Computed values

rVV10 run on orthorhombic GeS [Pnma], +1.6% uniaxial strain along [001] (remark: without LO-TO splitting) finished: highest Γ-point phonon frequency = 311 cm^-1
MACE-MPA-0 (machine-learned potential) run on fct CoPt, +1.2% [110] uniaxial strain finished: strain energy = 1.275 meV atom⁻¹, applied uniaxial stress (σ > 0 for tension) = 2.550 GPa
PBEsol run on Ge3Si7 [R3m], +1.5% biaxial strain in the (0001) plane, other dimensions held finished: min. optical phonon freq. at Γ (imag. as negative) = 61.06 cm^-1
r2SCAN run on orthorhombic BaLaCuS2Se [No. 63] finished: volume = 26.8 A^3/atom
LDA run on Nb4ZnAlC2 [P-6m2] finished: electronic density of states near the Fermi level (within about 0.2 eV) = 0.452 states/eV per atom
rigid-ion Morse (force field) run on cubic ordered Mg2Sn0.5Si0.5O4 [No. 216] finished: elastic Debye temperature θD = 566.5 K
PET-OMat-S (machine-learned potential) run on tetragonal MgAu2O4 [No. 88] finished: min. optical phonon freq. at Γ (imag. as negative) = -68.14 cm^-1
r2SCAN run on hexagonal YAgO2 [No. 194], under 12 GPa finished: volumetric strain = -8.477 %
PBEsol run on tetragonal NbAl3 [No. 123] finished: C13 = 46.98 GPa, C33 = 204.8 GPa, C44 = 35.07 GPa, polycrystalline Poisson's ratio ν (Hill average) = 0.346, polycrystalline longitudinal sound velocity = 6.038 km s⁻¹, isotropic aggregate VS = 2.927 km s⁻¹
v2-sregTM run on 2H-SnS2 [P-3m1] finished: calculated electronic band gap = 1.63 eV; vs experiment: band gap = 2.1 eV (n-type)
PBEsol run on CsNO2 [Imm2] (remark: doubtful) finished: hole effective mass (harmonic mean over directions) = 2.584 m_e
optB86b-vdW run on cubic FeCo2Ga [No. 225], biaxially strained by +2.4% in the (001) plane finished: electronic density of states near the Fermi level (within about 0.2 eV) = 0.312 states/eV per atom, ⟨vF⟩ = 5.396 10⁵ m/s, DOS spin polarization near EF = 41.82 %, max. atomic spin moment ms = 2.741 Bohr magnetons, strain energy = 8.999 meV atom⁻¹, direction-averaged in-plane stress σip (positive for tension) = 5.257 GPa
PBEsol run on trigonal Ba3Zn2 [No. 164] finished: bulk modulus B = 18 GPa
PBEsol run on Pt2Si [P4/nmm] finished: volume = 14.8 A^3/atom; vs experiment: Pt2Si (I4/mmm): volume = 15.49 Å³/atom (diffraction)
HSE06 run on Rb2AgBi [Cmcm] finished: cell length a = 11.23 Å, cell parameter along the b axis = 8.615 Å, lattice parameter c = 6.714 Å, ρ_calc = 4.987 g/cm³, average nearest-neighbor distance = 3.301 Å
BEEF-vdW run on tetragonal ZnSiN2 [No. 122], biaxially strained by -1.2% in the (001) plane finished: strain energy = 2.684 meV atom⁻¹, direction-averaged in-plane stress σip (positive for tension) = -3.347 GPa
SevenNet-l3i5 (machine-learned potential) run on rhombohedral Ti3Cr2Si2C7 [No. 160] finished: volume = 11.6 A^3/atom
HSE06 run on tetragonal CaRhNiSi2 [No. 119], +2.4% [110] uniaxial strain finished: min. optical phonon freq. at Γ (imag. as negative) = 172.4 cm^-1
r2SCAN run on tetragonal AuIn2Sn [No. 119] finished: volume = 23.5 A^3/atom
B3PW91 run on Cs2AgCl [R3m] finished: calculated lowest direct bandgap = 2.822 eV
PBEsol run on monoclinic Pd4Au [No. 12] (remark: doubtful: it relaxed to a cell whose proportions differ from the given one's by over 8%) finished: electronic density of states near the Fermi level (within about 0.2 eV) = 1.709 states/eV per atom, Hill shear modulus = 49.27 GPa, Hill-averaged Young's modulus = 136.5 GPa, polycrystalline Poisson's ratio ν (Hill average) = 0.385, polycrystalline longitudinal sound velocity = 4.382 km s⁻¹, isotropic aggregate VS = 1.893 km s⁻¹
MS1 run on rhombohedral KScSe2 [No. 166] finished: enthalpy of formation = -1.75 eV/atom
PBEsol run on NaTlTeSe4 [Cm] finished: volume = 27.1 A^3/atom
TPSS run on tetragonal TiVGe [No. 139] (remark: doubtful: it includes the strain energy of another functional's geometry) finished: energy relative to the P4/nmm phase = 0.95 meV atom⁻¹